Rb2SnZn2Te4 [C2/m]
functional: PBEsol
calculated energy gap: 0.41 eV

AgGaTe$_2$ [P3m1, trigonal], fixed InGaTe$_2$ cell
functional: HSE12s
calculated energy gap: 0.00 eV
lab value: unstrained AgGaTe2 (chalcopyrite, I-42d): band gap 1.31 eV (300 K, direct)

Ba2RuRhSn2 [P-4m2]
functional: HSE06
calculated energy gap: 0.00 eV

LiBiOSe [P4/nmm, tetragonal], -1.5% (001) biaxial strain
functional: MS1
calculated energy gap: 1.64 eV

BN [Fmm2, orthorhombic], under +3.6% shear between [001] and [010]
functional: HSE06
calculated energy gap: 4.71 eV
lab value: unstrained BN (hexagonal, P63/mmc): band gap 6.4 eV (approximate)

ScGe$_2$SbSe$_4$S [Cm, monoclinic]
functional: LDA
calculated energy gap: 0.69 eV

MoN [P63/mmc], +2.4% biaxial strain in the (10-10) plane
functional: HSE06
calculated energy gap: 0.00 eV
lab value: unstrained MoN (P63mc): band gap 0 eV (a metal, no gap)

InAuSb2 [P3m1]
functional: LDA
calculated energy gap: 0.00 eV

LaRh2B2P [I4/mmm]
functional: HSE06
calculated energy gap: 0.00 eV

BaSrSi [F$\bar{4}$3m, cubic]
functional: HSE06
calculated energy gap: 0.59 eV

BaLi$_3$ [Pmmm, orthorhombic], fixed BaMg$_3$ cell
functional: MS-PBEl
calculated energy gap: 0.00 eV

Cu$_2$CoIrS$_4$ [Pm, monoclinic]
functional: LDA
calculated energy gap: 0.36 eV